Computed values

Zn at the Hg position (Zn_Hg) (site 1 of 2) in tetragonal LiHg2AlSe4 (I-4) (site fraction 1/10) was studied in DFT-PBEsol, where its energy of substitution equals -0.90 eV.
orthorhombic Sc2SbSe (Pnma) was studied in hybrid DFT (HSE06), where its average DOS within approximately ±0.4 eV of the Fermi level equals 0.379 states/eV per atom.
The (11-20) surface of CoPdNi2 (P-6m2) (6.4 Å film) was studied in DFT (r2SCAN), where its vacuum work function equals 4.47 eV.
CaMg5AlGa (C2/c) was studied in DFT-PBEsol (remark: doubtful: the cell and its end members may not have kept one structure), where its ΔH_mix relative to CaMg5Ga2 (Immm) and CaMg5Al2 (Immm) equals 10.29 meV/atom.
Cd at the Sb position (Cd_Sb) (3-fold site) in stibnite Sb2S3 (site fraction 1/16) was studied in rVV10, where its calculated width of the largest electronic gap close to EF equals 1.137 eV and its calculated HOMO-LUMO gap equals 0.000 eV. As measured, undoped Sb2S3 (Pnma) has a band gap of 1.7 eV (0 K).
Within hybrid DFT (HSE06), monoclinic Zr2TiGeO8 (C2/m) is found to have a lattice parameter a of 9.339 Å, a length of lattice vector b of 6.195 Å and a unit-cell parameter c of 4.675 Å.
tetragonal TaNb2Mo5(100) (I4/mmm) (4.5-Å-thick slab) was studied in r²SCAN+SOC (remark: doubtful), where its average DOS within approximately ±0.2 eV of the Fermi level equals 1.271 states/eV per atom.
tetragonal CuInSn (P4/nmm) was studied in hybrid DFT (HSE06) (remark: doubtful: it includes the strain energy of another functional's geometry), where its ΔHf equals -0.01 eV atom⁻¹.
Cr at the Cu position (Cr_Cu) in tetragonal CuO (P4_2/mmc) (site fraction 1/16) was studied in BLYP (remark: doubtful: it includes the strain energy of another functional's geometry), where its energy of substitution equals -2.28 eV.
Within MACE-MPA-0 (machine-learned potential), tetragonal FeCoGa (I4mm) is found to have a wavenumber of the lowest-lying optical phonon at the Brillouin zone centre (negative if imaginary) of 167.8 1/cm.
Within r²SCAN+SOC, tetragonal La2IrRh3Ga4 (P-4m2) is found to have an average DOS within approximately ±0.4 eV of the Fermi level of 0.476 states/eV per atom.
Within MS-PBEl, TiAl2 (P2/m) is found to have an average DOS within approximately ±0.4 eV of the Fermi level of 0.446 states/eV per atom.
rhombohedral Si3C (R3) was studied in DFT (r2SCAN), where its lattice parameter a equals 5.965 Å and its unit-cell parameter c equals 17.17 Å.
Within r²SCAN+D3(BJ), a two-dimensional structure of monoclinic TaMnTe2 (P2_1/c) (1-layer slab) (remark: doubtful) is found to have a magnetic moment of 0.70 μB per atom.
Within DFT (LDA), Ru at the Al position (Ru_Al) in cubic AlN (F-43m) (3.7% Ru substitution) (remark: doubtful: the moment doesn't fit the electron count, so bands are partly filled on this k-mesh) is found to have a calculated width of the largest electronic gap close to EF of 1.787 eV and a calculated HOMO-LUMO gap of 0.000 eV. When undoped AlN (zincblende, F-43m) is measured, the band gap is 5.34 eV.
Ti at the Zr position (Ti_Zr) in rhombohedral YZrN2 (R-3m) (site fraction 1/7) was studied in SevenNet-l3i5 (machine-learned potential), where its energy of substitution equals 0.58 eV.
Within DFT (r2SCAN), ScNbPt2Sn2 (Pmn21) is found to have a wavenumber of the lowest-lying optical phonon at the Brillouin zone centre (negative if imaginary) of 76.12 1/cm.
Ga at the Hg position (Ga_Hg) (site 1 of 3) in monoclinic Cd5Hg3Se4Te4 (Pm) (site fraction 1/6) was studied in DFT-PBEsol, where its energy of substitution equals -0.02 eV.
half-Heusler TmNiSb was studied in DFT-PBEsol, where its lattice parameter a equals 6.256 Å, its density equals 9.477 g/cc, its ⟨dNN⟩ equals 2.709 Å and its shortest interatomic contact equals 2.709 Å. In experiments on it, a = 6.241 Å (diffraction).
Within MACE-MPA-0+D3(BJ) (machine-learned potential), orthorhombic Na5InO4(010) (Pmmn) (11.4-Å-thick slab) is found to have a surface energy γ of 0.92 J/m².
Within DFT-PBEsol, a (0001) film of Co2Se3 (about 10 Å thick, with Cr for the outermost Co) (remark: doubtful: the cells may differ in a second way, such as a distortion that only some of them made, so their differences needn't come from the stated change) is found to have a vacuum work function of 5.17 eV.
UPt2Sn (P63/mmc) was studied in r²SCAN-L, where its average DOS within approximately ±0.4 eV of the Fermi level equals 0.999 states/eV per atom, its degree of spin polarisation around EF equals 32.08 % and its maximum local spin moment equals 1.983 μ_B.
A neutral H interstitial (H_i) in orthorhombic Pd4Ge (Cmmm) (supercell of 30 atoms) was studied in r²SCAN+SOC, where its average DOS within approximately ±0.4 eV of the Fermi level equals 0.415 states/eV per atom.
Within r²SCAN+SOC, Au at the Zn position (Au_Zn) in hexagonal La6CoZn2 (P-62m) (site fraction 1/6) is found to have an average DOS within approximately ±0.4 eV of the Fermi level of 1.139 states/eV per atom.
Within r²SCAN+SOC, Ga at the Al position (Ga_Al) (next to 6 Al, 3 Cu and 3 W) in trigonal WMoCu2Al8 (P312) (site fraction 1/24) is found to have an energy of substitution of 0.28 eV.
A neutral missing Te atom (V_Te) (site 3 of 5) in monoclinic Bi3SbSTe5 (Cm) (30-atom cell, μi = μi(pure element)) was studied in rVV10, where its defect formation enthalpy ΔHf equals 1.57 eV.
Pd at the Mg position (Pd_Mg) in spinel Mg2VO4 (site fraction 1/16) was studied in DFT (r2SCAN), where its lattice parameter a equals 8.353 Å, its average of the 6 shortest interatomic distances from the doping site equals 2.264 Å and its relative variation of the volume per atom equals 0.918 %.
Within r²SCAN+SOC, triclinic Ba5Mg4In4 (P-1) is found to have an average DOS within approximately ±0.4 eV of the Fermi level of 0.764 states/eV per atom.
tetragonal ZrNi4P2(001) (P4_2/mnm) (3.5-Å-thick slab) was studied in DFT (LDA) (remark: doubtful: it includes the strain energy of another functional's geometry), where its surface energy γ equals 2.39 J/m².
Within DFT (r2SCAN), trigonal Na2CdSTe(11-20) (P3m1) (9.1-Å-thick slab) is found to have an ionization potential of 4.86 eV.
Within DFT (r2SCAN), tetragonal Mn2Ni3Cu (P4/mmm) is found to have a lattice parameter a of 2.910 Å, a unit-cell parameter c of 8.383 Å, a density of 8.175 g/cc, a ⟨dNN⟩ of 2.475 Å and an average distance from Ni to its 14 nearest neighbors of 2.652 Å.
orthorhombic CsRbTlSb(100) (Imm2) (4.6-Å-thick slab) was studied in DFT-PBEsol, where its EA equals 1.28 eV.